Computed values

We ran optB88-vdW on SnGeSi5C5 (Cm) (remark: doubtful: it includes the strain energy of another functional's geometry) and found that its excess enthalpy over a mechanical mixture of Cm Ge2Si5C5 and Cm Sn2Si5C5 is -24.72 meV/atom.
When the (110) surface of TiNbRu2 (Fm-3m) (8.7 Å film) is calculated with WC (remark: doubtful), the electronic DOS in a window of about ±0.2 eV centered on the Fermi energy is 0.699 states/eV per atom.
We ran rev-vdW-DF2 on a neutral S-site vacancy (VS) (site 3 of 3) in Mo2S3Te (P3m1) (calculated in a cell of 24 atoms) and found that its average outward displacement of the defect's nearest neighbors is -0.013 Å and its largest atomic shift in the host crystal is 0.068 Å.
When the (11-20) surface of InNbSi2 (R3m) (6.9 Å film) is calculated with LDA, the E_vac − EF is 4.58 eV.
When In3PAs2 (P3m1) is calculated with PET-OMat-S (machine-learned potential), the cell volume per atom is 28.6 Å3/atom.
We ran optB88-vdW on Ir2B3 (C2/m) and found that its electronic DOS in a window of about ±0.2 eV centered on the Fermi energy is 0.311 states/eV per atom.
When a (010)-oriented surface of CoAl7 (C2/m) (t_film = 7.1 Å) is calculated with PET-OMat-S (machine-learned potential), the E_surf is 1.09 J m⁻².
We ran PET-MAD-S 1.6 (machine-learned potential) on a (11-20)-oriented surface of Ga3Al2As4Sb (R3m) (t_film = 6.1 Å) and found that its E_surf is 0.71 J m⁻².
When a (11-20)-oriented surface of Ga2NP (P3m1) (t_film = 3.5 Å) is calculated with PBE (remark: doubtful: it includes the strain energy of another functional's geometry), the E_surf is 0.40 J m⁻².
We ran r2SCAN on a neutral interstitial Cu atom (Cu_i) in GaAl2PAs2 (Cm) (calculated in a cell of 36 atoms) and found that its computed largest energy gap near the Fermi level is 1.573 eV and its computed E_LUMO − E_HOMO is 0.000 eV.
When Cs3BrI2 (Cmmm) is calculated with PBE0@PBE, the computed minimum vertical band gap is 5.735 eV.
When NaLiTaNbO6 (R3) is calculated with LDA (remark: doubtful), the electron effective mass is 2.10 m₀.
When Sc2TaNbO8 (Cm) is calculated with MACE-MPA-0+D3(BJ) (machine-learned potential), the incompressibility is 156 GPa.
When a (11-20)-oriented surface of Ca2N (dicalcium nitride) (R-3m) (t_film = 9.0 Å) is calculated with PBE+D3(BJ), the E_vac − EF is 2.34 eV. In experiments on Ca2N (R-3m), the work function is 3.5 eV (photoemission).
When a neutral interstitial Li atom (Li_i) in α′-gallium(III) sulfide (Cc) (30-atom simulation cell, Ga-rich chemical potentials) is calculated with PW91 (remark: doubtful: it includes the strain energy of another functional's geometry), the ΔEf is -0.79 eV.
When a neutral Cs-site vacancy (VCs) in Cs2AgBiF6 (Fm-3m) (calculated in a cell of 30 atoms) is calculated with r2SCAN (remark: doubtful), the total spin moment ms of the cell is 0.260 μ_B and the highest spin magnetic moment among all atomic sites is 0.071 μ_B.